| Crystal | Symmetry | Functional | Calculated band-gap energy [eV] | experimental value |
|---|---|---|---|---|
| Hf6Pt2As | P-62m | r2SCAN meta-GGA | 0.00 | - |
| Na2LaBiS4 | I-4m2 | HSE06 hybrid DFT | 1.43 | - |
| Co1 K2 O3 | C2/m | r2SCAN+U | 1.56 | - |
| Au5 Sr1 | P6/mmm | DFT (PBE) | 0.00 | - |
| avogadrite (KBF4) | - | r2SCAN meta-GGA | 9.22 | - |
| Ba3 O5 Si1 | I4/mcm | HSE06 hybrid DFT | 5.01 | - |
| S4 Si1 Sr2 | Ama2 | an optimally tuned hybrid with spin-orbit coupling | 5.34 | S4 Si1 Sr2 (monoclinic P21/m): band gap 4.35 eV (powder, diffuse reflectance) |
| Cu3 O2 Tl1 | P-3m1 | r2SCAN meta-GGA | 0.53 | - |
| Cu1 Hg1 Sb1 Se3 | Cmc2_1 | r2SCAN meta-GGA | 0.71 | - |
| CsAgCl2 | Cmcm | r2SCAN meta-GGA | 2.85 | optical gap 4.38 eV (powder, indirect, microcrystals grown with NaCl additive (Na/Ag = 0.5), Tauc plot) |
| Hf2 O2 S4 Sn1 | P-3m1 | r2SCAN+rVV10 | 1.87 | - |
| Au1 Cs1 | P6_3/mmc | HSE06 hybrid DFT | 0.00 | Au1 Cs1 (Pm-3m): optical gap 2.5 eV (strong excitonic absorption threshold, weaker absorption at lower energies, optical absorption) |
| Br6 Mg1 Rb2 Zn1 | P4/m | DFT (PBEsol) | 1.79 | - |
| scheelite-type PbWO4 | I4_1/a | an optimally tuned hybrid with spin-orbit coupling | 4.67 | optical gap 4.2 eV (room-temperature reflectance maximum) |
| Mg2HgF6 | Pnma | HSE06 hybrid DFT | 5.28 | - |
| Al1 Be1 Li2 Na1 S4 | Cc | r2SCANh | 5.01 | - |
| In1 Nb1 O3 | I-42d | r2SCAN meta-GGA | 0.00 | - |
| LiLaP2 | P21/m | HSE06 hybrid DFT | 0.00 | - |
| KCdP | P63/mmc | HSEsol | 1.03 | - |
| B2 F7 Tl1 | Pa-3 | an optimally tuned hybrid with spin-orbit coupling | 9.96 | - |
| BeF2 | P63/mmc | r2SCAN meta-GGA | 8.92 | - |
| Ba2 I2 O1 | Ibam | HSE06 hybrid DFT | 4.02 | - |
| icosahedral boron arsenide (B6As) | - | HSE06 hybrid DFT | 3.40 | band gap 3.47 eV |
| Fe1 Mo1 O6 Pb2 | I4mm | r2SCAN+rVV10 | 0.00 | - |
| LiSbO3 | Fddd | DFT (PBE) | 2.46 | - |
| Br2 Hg1 | Pbca | r2SCAN+D4 | 2.40 | Br2 Hg1 (Cmc21): band gap 3.3 eV |
| Cl1 Li1 O3 S1 | P1 | r2SCAN meta-GGA | 5.18 | - |
| Br1 I1 Sc2 Se2 | Pmm2 | HSE06 hybrid DFT | 2.26 | - |
| F7 Hf1 Y1 | P2_1 | TASK | 8.66 | - |
| Co1 Li1 O4 V1 | Imma | r2SCAN+U+rVV10 | 2.47 | - |
| Hf2 N2 Se1 | P-3m1 | HSE06 hybrid DFT | 1.45 | - |
| F4 Mg1 Sr1 | Cmc2_1 | PBE0 | 9.80 | - |